Task: estimate the r²SCAN result for tetragonal Hg3Zn2Be5Te10 [I-4, No. 82].
Answer: mass per unit volume 6.30 g/cm3, energy relative to competing phases 20 meV per atom and atomization energy per atom 2.69 eV atom⁻¹

Q: What does DFT-LDA give for monoclinic CaTi2Nb4N10 [Cm, No. 8] (compare: mixture)?
A: The DFT-LDA atomic volume is 11.67 Å3/atom and the LDA formation energy is -1.392 eV atom⁻¹.

Task: estimate the r²SCAN result for Sr4Zr2GeSiO12 [R-3].
Answer: mass per unit volume 5.68 g/cm3, energy relative to competing phases 44 meV per atom and atomization energy per atom 6.26 eV atom⁻¹

Q: What does r2SCAN+rVV10 give for rhombohedral YAl3I12 [R3c, No. 161]?
A: The computed band-gap energy is 2.09 eV.

Task: estimate the r2SCAN+rVV10 result for hexagonal KTi6Sb8 [P6/mmm, No. 191].
Answer: mass per unit volume 5.71 g/cm3, atomization energy per atom 4.02 eV atom⁻¹ and Fermi-level density of states 0.528 per eV per atom

Task: estimate the r²SCAN result for monoclinic Sr3CaPt2 [C2/m, No. 12].
Answer: shear modulus G 14 GPa and Young's modulus (Y) 37 GPa

Task: estimate the r2SCAN+U+rVV10 result for NbVO5 [P4/n].
Answer: mass per unit volume 4.16 g/cm3 and energy relative to competing phases -18 meV per atom

Task: estimate the r²SCAN result for hexagonal CsZnP [P-6m2, No. 187].
Answer: computed min. direct gap 1.20 eV

Q: What does r2SCAN+U give for Cu2Ni3Mo2O10 [R-3m]?
A: The largest local moment is 1.66 μB, the magnetic polarization J is 0.00 T and the min(E_non-FM) − EFM is -3 meV per magnetic atom.

Task: estimate the GGA-PBEsol result for the (021) surface plane of monoclinic GeSiB5 [C2, No. 5] (remark: may be polar).
Answer: surface energy 2.48 J/m²

Q: What does r²SCAN give for hexagonal HfSe [P-6m2, No. 187]?
A: The total magnetic moment per atom is 0.00 μB/atom.

Task: estimate the r²SCAN result for rhombohedral Ta14AuS2 [R-3, No. 148].
Answer: mass per unit volume 15.80 g/cm3, energy relative to competing phases 3 meV per atom, atomization energy per atom 7.39 eV atom⁻¹ and Fermi-level density of states 0.68 per eV per atom

Q: What does DFT-LDA give for rhombohedral Yb2Pd6Si [R-3m, No. 166]?
A: The formation enthalpy is -0.84 eV atom⁻¹.

Task: estimate the r²SCAN result for RbMgAs [P4/nmm].
Answer: bulk modulus K 27 GPa

Task: estimate the r²SCAN result for TaRh6In5 [Cmmm].
Answer: mass per unit volume 11.59 g/cm3, energy relative to competing phases 4 meV per atom, atomization energy per atom 4.92 eV atom⁻¹ and Fermi-level density of states 0.35 per eV per atom

Task: estimate the r²SCAN result for spinel ZnRh2O4.
Answer: mean atomic volume 11.1 Å3/atom
In experiments on it, the volume is 11.12 Å³/atom (diffraction).